Pd7Ge2Si2 [P3m1] by PBE (remark: doubtful: it includes the strain energy of another functional's geometry) -> formation energy -0.36 eV/atom
MnCl₂ [C2/m], (001) biaxial strain, ε = -3% by rev-vdW-DF2 -> lattice constant a 6.117 Å, lattice constant b 3.539 Å, lattice constant c 6.279 Å, density 3.254 g/cm³, mean distance to the nearest neighbour 2.499 Å, shortest distance from Cl to its first shell of neighbours 2.499 Å [experiment: unstrained MnCl2 (scacchite, R-3m): density = 2.977 g/cm³ (given as specific gravity)]
Ni3Pt [Fm-3m] by PBE (remark: doubtful) -> magnetic moment 0.48 μB/atom [experiment: Ni0.75Pt0.25 (alloy): saturation moment per atom = 0.44 μB]
AlIn₂N₃ [I4̄m2] by PBE -> elastic constant C33 192.9 GPa, elastic constant C44 93.70 GPa
Sb₂S₃, atomically thin sheet, +1.2% uniaxial strain along the shortest lattice vector by LDA -> theoretical smallest direct gap 0.948 eV
PbMgO₂ [P4mm] by HSE06@PBE -> theoretical smallest direct gap 2.663 eV
SnCs₄PBr₃ [P6̄m2] by PET-MAD-S 1.6 (machine-learned potential) -> volume 50.7 Å³/atom
BaPbRu2O6 [Imm2] by MACE-MPA-0 (machine-learned potential) (remark: without LO-TO splitting) -> highest zone-center phonon 539 cm-1
rock-salt TiN [Fm-3m], -3.6% uniaxial strain along [111] by SevenNet-0 (machine-learned potential) -> volume 9.5 Å³/atom [experiment: unstrained TiN (Fm-3m): volume = 9.51 Å³/atom (diffraction)]
CrVO4-type PVO4 [Cmcm], spins ferromagnetic by LDA+U -> largest spin moment on one atom 1.859 μB [experiment: PVO4 (Cmcm): ordered moment = 0.8 μB (for V, 2 K, neutron powder diffraction)]
Zn₆S₅Se [P3m1], (0001) biaxial strain, ε = -1% by PBEsol -> volume 19.4 Å³/atom
PbZnNCl [P3m1], +3% biaxial strain in the (0001) plane by rev-vdW-DF2 -> electron effective mass 0.42 m_e